First-principles data

We ran GGA-PBEsol on LaNiO4 (space group P-1) (-1% uniaxial strain along [001]) and found that its volume per atom is 12.7 Å³/atom. We ran SevenNet-l3i5 (machine-learned potential) on RbAsCl3F (space group P1) (biaxially strained by -4.5% in the (001) plane) (remark: doubtful: it relaxed to a cell whose proportions differ from the given one's by over 8%) and found that its volume per atom is 30.0 Å³/atom. We ran r²SCAN on intermetallic CuAu3Ag8 (space group C2/m) and found that its volume per atom is 16.9 Å³/atom. We ran r²SCAN+SOC on Cs2SeF2Cl4 (space group I4/mmm) (+0.75% uniaxial strain along [110]) and found that its volume per atom is 29.2 Å³/atom. When In2SnS (indium tin sulfide) (space group I-42d) (+1.5% strain applied along the [110] axis) is calculated with mBEEF, the volume per atom is 31.5 Å³/atom. We ran vdW-DF-cx on LaMo2Si2C (space group P4/mmm) and found that its volume per atom is 16.1 Å³/atom. When Y2ScInN4 (space group P4/mmm) (-1.5% biaxial strain in the (001) plane) is calculated with r²SCAN+D3(BJ), the volume per atom is 13.0 Å³/atom. We ran GGA-PBEsol on Cd4Se3S (space group Amm2) and found that its volume per atom is 28.7 Å³/atom. When BaMg2Sb2 (barium magnesium antimonide) (space group P-3m1) is calculated with DFT-LDA, the volume per atom is 30.9 Å³/atom. Experiment gives it a volume of 31.92 Å³/atom (diffraction). We ran r²SCAN+SOC on Ta2W2Cu (space group C2/m) and found that its volume per atom is 16.1 Å³/atom. When In3AlNP3 (space group Cm) is calculated with optPBE-vdW, the volume per atom is 22.1 Å³/atom. When Cs2KInCl6 (cesium potassium indium chloride) (space group R-3) is calculated with PET-OMAD-S (machine-learned potential), the volume per atom is 32.2 Å³/atom. When IrRh2Si2 (iridium rhodium silicide) (space group C2/m) is calculated with HSE, the volume per atom is 13.7 Å³/atom. We ran rev-vdW-DF2 on Ba2ScO3 (barium scandium oxide) (space group Immm) and found that its volume per atom is 18.9 Å³/atom. When HgAu2SiS3Se (space group Cm) is calculated with HSE, the volume per atom is 25.1 Å³/atom. When intermetallic HfNbIn (space group I4mm) is calculated with PET-OMat-S (machine-learned potential), the volume per atom is 20.7 Å³/atom. We ran r²SCAN on CuLuNO (space group P4/mmm) and found that its volume per atom is 11.6 Å³/atom. We ran HSE on NaAlTe2 (sodium aluminum telluride) (space group P-4m2) and found that its volume per atom is 34.2 Å³/atom. When intermetallic VAu3 (space group R-3m) is calculated with HSE, the volume per atom is 17.5 Å³/atom. When La2In3AgS8 (lanthanum indium silver sulfide) (space group Imm2) is calculated with HSE, the volume per atom is 25.9 Å³/atom. When intermetallic CrPt4 (space group I4/m) is calculated with HSE (remark: not the ground state), the volume per atom is 15.2 Å³/atom. When In3AlNSb3 (space group Cm) is calculated with PET-OMat-S (machine-learned potential), the volume per atom is 25.9 Å³/atom. We ran mBEEF on Ni4TiGe3 (nickel titanium germanide) (space group Im-3m) and found that its volume per atom is 12.3 Å³/atom. When Mn2LaGe2N (space group Cmmm) (biaxially strained by -2% in the (001) plane) is calculated with PET-OMat-S (machine-learned potential), the volume per atom is 15.5 Å³/atom. We ran PET-OMat-S (machine-learned potential) on intermetallic CaTiNbIr2 (space group I-4m2) and found that its volume per atom is 20.3 Å³/atom. We ran PET-OMat-S (machine-learned potential) on intermetallic Hf3NbPdIn (space group Pm) and found that its volume per atom is 20.1 Å³/atom. We ran PET-OMAD-S (machine-learned potential) on CaTi2O4-type magnesium aluminium oxide (+1.5% strain applied along the [100] axis) and found that its volume per atom is 8.7 Å³/atom. As measured, unstrained MgAl2O4 (Fd-3m) has a volume of 9.87 Å³/atom (diffraction). When intermetallic Ti3W5 (space group Im-3m) is calculated with PET-OMAD-S (machine-learned potential), the volume per atom is 15.5 Å³/atom. We ran SOGGA on intermetallic W4CuAgAl6 (space group C2/m) and found that its volume per atom is 14.7 Å³/atom. We ran GGA-PBEsol on Al7NP3As3 (space group R3m) and found that its volume per atom is 19.9 Å³/atom. We ran vdW-DF3-opt2 on intermetallic BaMgAl (space group I4/mmm) and found that its volume per atom is 31.2 Å³/atom. When ZrMn4Cu (space group F-43m) is calculated with HSE, the volume per atom is 12.5 Å³/atom.